Simulation summary

1. tetragonal ordered AlP0.5Sb0.5 (P-4m2), -2% uniaxial strain along [100]: PET-OMat-S (machine-learned potential) atomic volume 24.9 A^3/atom
2. tetragonal ordered Sn0.25Si0.75 (P-4m2): PET-OMat-S (machine-learned potential) atomic volume 23.8 A^3/atom
3. GaAl2N3 (I-4m2): PBE atomic volume 11.0 A^3/atom
4. trigonal SrAl2Ge2 (P-3m1): PBEsol atomic volume 22.7 A^3/atom
5. cubic lithium antimonide (Li3Sb) (Fm-3m), +0.8% uniaxial strain along [110]: PBEsol atomic volume 17.1 A^3/atom; vs measured: unstrained Li3Sb (Fm-3m): volume = 17.64 Å³/atom (diffraction)
6. cubic TiAu2Al (Fm-3m): LDA atomic volume 15.8 A^3/atom
7. rocksalt zinc telluride: PBEsol atomic volume 22.5 A^3/atom; vs measured: ZnTe (F-43m): volume = 28.08 Å³/atom (diffraction)
8. Hf2TiN3 (I4/mmm): PBEsol atomic volume 10.8 A^3/atom
9. cubic B4AsN3 (P-43m): PBEsol atomic volume 7.7 A^3/atom
10. tetragonal In2AlNAs2 (I-4m2): PET-OMAD-S (machine-learned potential) atomic volume 21.7 A^3/atom
11. Si2GeSn (P-4m2), -1% biaxial strain in the (001) plane: WC atomic volume 24.3 A^3/atom
12. orthorhombic FeSeS (Pmn21): PBE atomic volume 15.1 A^3/atom
13. CuAu-ordered GaP0.5As0.5, -2% biaxial strain in the (001) plane: PBEsol atomic volume 20.8 A^3/atom
14. cubic TaWMoAl (F-43m): r2SCAN atomic volume 16.0 A^3/atom
15. hexagonal WC (P-6m2), at 5 GPa: r2SCAN atomic volume 10.3 A^3/atom; vs measured: WC (P-6m2) at ambient pressure: volume = 10.32 Å³/atom (diffraction)
16. tetragonal ordered In0.75Al0.25P (P-4m2): GFN1-xTB (tight binding) atomic volume 25.1 A^3/atom
17. cubic rubidium sulfide, at 6 GPa: revPBE+D3(BJ) atomic volume 31.5 A^3/atom; vs measured: Rb2S (Fm-3m) at ambient pressure: volume = 37.31 Å³/atom (diffraction)
18. alpha-lanthanum dicarbide, +1.2% biaxial strain in the (001) plane: PBEsol atomic volume 16.8 A^3/atom; vs measured: unstrained LaC2 (I4/mmm): volume = 16.95 Å³/atom (diffraction)
19. rhombohedral VZrC2 (R-3m): PBE atomic volume 10.9 A^3/atom
20. tetragonal CoCu2Al (P4/mmm): PET-OMAD-S (machine-learned potential) atomic volume 11.4 A^3/atom
21. tetragonal HfSiC2 (P-4m2), -2% biaxial strain in the (001) plane: PET-MAD-S 1.6 (machine-learned potential) atomic volume 12.7 A^3/atom
22. Cr3Si-type V3Pt: MACE-MPA-0 (machine-learned potential) atomic volume 13.9 A^3/atom; vs measured: volume = 13.89 Å³/atom (diffraction)
23. rhombohedral Sb (R-3m), -2% biaxial strain in the (10-10) plane: PET-OMAD-S (machine-learned potential) atomic volume 29.0 A^3/atom; vs measured: unstrained Sb (R-3m): volume = 30.20 Å³/atom (diffraction)
24. ceria (CeO2) (Fm-3m), +2.25% biaxial strain in the (001) plane: PET-OMat-S+D3(BJ) (machine-learned potential) atomic volume 13.8 A^3/atom; vs measured: unstrained CeO2 (Fm-3m): volume = 13.19 Å³/atom (295 K, diffraction)